First-principles data

ordered Si0.5Ge0.5C, atomically thin sheet by PBEsol => CBM depth below vacuum 2.8 eV
cubic barium platinum arsenide BaPtAs (001) surface (space group P213), 13.6 Å film by PBE => surface energy 0.6 J/m²
NbWSi4 (space group C2/m), (100) surface, 12.1 Å film by PBE => DOS within ~0.2 eV of EF 0.509 states/eV per atom
calcium silicide CaSi2, (11-20)-oriented film, about 12 Å thick by PBEsol => lattice constant a 4.833 Å, lattice constant b 6.702 Å, mean nearest-neighbour (NN) spacing 2.603 Å, geometric thickness (center to center of the outermost atoms) 10.13 Å
hexagonal nickel molybdenum phosphide NiMoP2 (10-10) surface (space group P63/mmc), 8.7 Å film by r2SCAN (remark: doubtful: it includes the strain energy of another functional's geometry) => surface energy 1.8 J/m²
FeMoAs2 (space group Pmn21), (100) surface, 5.0 Å film by PBE => DOS within ~0.2 eV of EF 0.582 states/eV per atom, spin polarization near the Fermi level -4.89 %, maximum site-projected spin moment 1.270 μ_B
tetragonal tin silicide SnSi2 (101) surface (space group I41/amd), 12.0 Å film, hydrogen-capped by PBEsol => centre-to-centre vertical distance between the film's highest and lowest atoms other than hydrogen 10.96 Å, minimum pair distance r_min (H atoms omitted) 2.336 Å
orthorhombic C3 Mo1 Si2 (010) surface (space group Imm2), 19.2 Å film by r2SCAN => DOS within ~0.2 eV of EF 0.354 states/eV per atom
rhombohedral zinc zirconium oxide ZnZrO3 (space group R3c), indium at the zinc position, 1 in 8 by LDA (remark: doubtful: it includes the strain energy of another functional's geometry) => substitution energy 2.0 eV
cubic ordered Sn0.125Si0.375Ge0.5 (space group P-43m), neutral silicon antisite on the germanium site, 32-atom cell by r2SCAN => mean radial displacement of the defect's first coordination shell (positive outward) -0.034 Å, maximum host-atom displacement 0.034 Å
monoclinic Mg1 O3 Si1 (100) surface (space group C2/m), 18.8 Å film by LAK (remark: doubtful: it includes the strain energy of another functional's geometry) => surface energy 0.4 J/m²
tetragonal lithium lutetium chloride Li2LuCl5 (100) surface (space group I4/m), 4.0 Å film by HSE06@PBE => VBM depth below vacuum 7.7 eV
monoclinic As2 Se3 (space group C2/m), atomically thin sheet, 2 layers by LDA => CBM depth below vacuum 4.7 eV
CrCl3, sheet by PBEsol => VBM depth below vacuum 6.5 eV
tetragonal rhenium tungsten molybdenum oxide ReW2MoO12 (space group P4mm) by PBEsol => ρ 6.384 g/cm3, lattice constant a 5.292 Å, W–neighbour distance averaged over the 5 closest atoms 1.871 Å, Re–neighbour distance averaged over the 5 closest atoms 1.834 Å
rhombohedral C1 Ga2 S1 (11-20) surface (space group R3m), 5.3 Å film by PBE => theoretical electronic band gap 0.5 eV
tetragonal titanium niobium oxide TiNbO4 (space group I-4m2) by PBEsol => ΔEf -2.9 eV atom⁻¹
rhombohedral manganese sulfide MnS (space group R-3m), gallium at the manganese position, 1 in 14 by PBE => substitution energy 0.5 eV
1T-HfS2 (space group P-3m1), neutral hafnium interstitial, under -3% of biaxial strain in the (0001) plane, 27-atom cell, Hf-rich by SCAN (remark: doubtful: it includes the strain energy of another functional's geometry) => energy of formation -1.1 eV
rhombohedral Ge1 Sb2 Se4 (space group R3m) by r2SCAN+rVV10 => directionally averaged hole effective mass (harmonic mean) 0.149 m₀
orthorhombic tantalum boride Ta3B4 (space group Immm), titanium at the tantalum position (12-fold site), 1 in 15 by PBEsol => DOS within ~0.4 eV of EF 0.258 states/eV per atom
tetragonal O6 Pb1 Sr1 Ti1 Zr1 (space group I-4) by MACE-MPA-0 (machine-learned potential) => volume 13 Å^3/atom
rhombohedral ordered In0.5Ga0.5N (11-20) surface (space group R3m), 6.8 Å film by HSE06@PBE => theoretical minimum vertical band gap 1.769 eV [measured: In0.5Ga0.5N (alloy, wurtzite, P63mc): band gap = 1.75 eV (film, 295 K, optical absorption)]
hexagonal ordered Ta0.5Nb0.5N (space group P-6m2), neutral tantalum vacancy, 36-atom cell, from the pure elements by MACE-MPA-0 (machine-learned potential) => energy of formation 2.3 eV